{"compound": "tetragonal Pd5GeP", "space_group": "P4/mmm, no. 123", "method": "PET-OMAD-S (machine-learned potential)", "bulk modulus B [GPa]": 179}
{"compound": "monoclinic O", "space_group": "C2/c, no. 15", "method": "r2SCAN+D3(BJ)", "remark": "doubtful: it relaxed to a cell whose proportions differ from the given one's by over 8%", "bulk modulus B [GPa]": 6, "experiment": "O (solid): bulk modulus = 2.2 GPa"}
{"compound": "tetragonal V2NbIr3", "space_group": "P4/mmm, no. 123", "method": "DFT-PBEsol", "bulk modulus B [GPa]": 294}
{"compound": "IrAu3", "space_group": "Pm-3m", "method": "DFT (r2SCAN)", "bulk modulus B [GPa]": 196}
{"compound": "cubic LiMgNiPb", "space_group": "F-43m, no. 216", "method": "DFT (r2SCAN)", "bulk modulus B [GPa]": 69}
{"compound": "MnNi2", "space_group": "Cmcm", "method": "DFT-PBEsol", "remark": "not the ground state", "bulk modulus B [GPa]": 198}
{"compound": "rhombohedral Zr4VC3N2", "space_group": "R-3m, no. 166", "method": "PET-OMAD-S (machine-learned potential)", "bulk modulus B [GPa]": 243}
{"compound": "tetragonal MnCoZrSi2", "space_group": "I-4m2, no. 119", "method": "DFT (LDA)", "remark": "doubtful", "bulk modulus B [GPa]": 203}
{"compound": "tetragonal SrIn2O4", "space_group": "I4/mmm, no. 139", "method": "PBEsol+D3(BJ)", "bulk modulus B [GPa]": 132}
{"compound": "monoclinic HfZr2TiTe8", "space_group": "P2/m, no. 10", "method": "rVV10", "bulk modulus B [GPa]": 31}
{"compound": "cubic Ti6Al2O", "space_group": "Fm-3m, no. 225", "system": "lattice parameters set to Ti6In2O values", "method": "SevenNet-0 (machine-learned potential)", "bulk modulus B [GPa]": 99}
{"compound": "tetragonal Y2Co5P2", "space_group": "P4/mmm, no. 123", "method": "PET-OMat-S (machine-learned potential)", "bulk modulus B [GPa]": 123}
{"compound": "cubic TiCoP", "space_group": "F-43m, no. 216", "method": "DFT-PBEsol", "bulk modulus B [GPa]": 201}
{"compound": "orthorhombic AlGaB4", "space_group": "Immm, no. 71", "method": "MACE-MPA-0 (machine-learned potential)", "bulk modulus B [GPa]": 242}
{"compound": "trigonal Mg2HgMnTe4", "space_group": "P3m1, no. 156", "method": "SevenNet-0 (machine-learned potential)", "remark": "not the ground state", "bulk modulus B [GPa]": 36}
{"compound": "Ge7Si", "space_group": "P-43m", "method": "DFT-PBEsol", "bulk modulus B [GPa]": 72}
{"compound": "orthorhombic ScIn3AlN5", "space_group": "Imm2, no. 44", "method": "SevenNet-l3i5 (machine-learned potential)", "bulk modulus B [GPa]": 135}
{"compound": "tetragonal HfPd2In", "space_group": "P4/mmm, no. 123", "method": "hybrid DFT (HSE06)", "bulk modulus B [GPa]": 124}
{"compound": "monoclinic TiS2", "space_group": "C2/m, no. 12", "method": "GFN1-xTB (tight binding)", "bulk modulus B [GPa]": 66, "experiment": "TiS2 (P-3m1): bulk modulus = 45.9 GPa (by x-ray diffraction under pressure)"}
{"compound": "Zr3Co2Cu", "space_group": "P4/mmm", "method": "MACE-MPA-0 (machine-learned potential)", "bulk modulus B [GPa]": 120}
{"compound": "trigonal Mo2SSe3", "space_group": "P3m1, no. 156", "method": "GFN1-xTB (tight binding)", "remark": "doubtful: it relaxed to a cell whose proportions differ from the given one's by over 8%", "bulk modulus B [GPa]": 47}
{"compound": "tetragonal BeHg2ZnTe4", "space_group": "P-4m2, no. 115", "method": "DFT-PBEsol", "bulk modulus B [GPa]": 48}
{"compound": "orthorhombic Ga5AlP2As4", "space_group": "Pmm2, no. 25", "method": "GFN1-xTB (tight binding)", "bulk modulus B [GPa]": 52}
{"compound": "rhombohedral BaGeO3", "space_group": "R-3m, no. 166", "system": "lattice parameters set to BaSiO3 values", "method": "rigid-ion Morse (force field)", "bulk modulus B [GPa]": 180}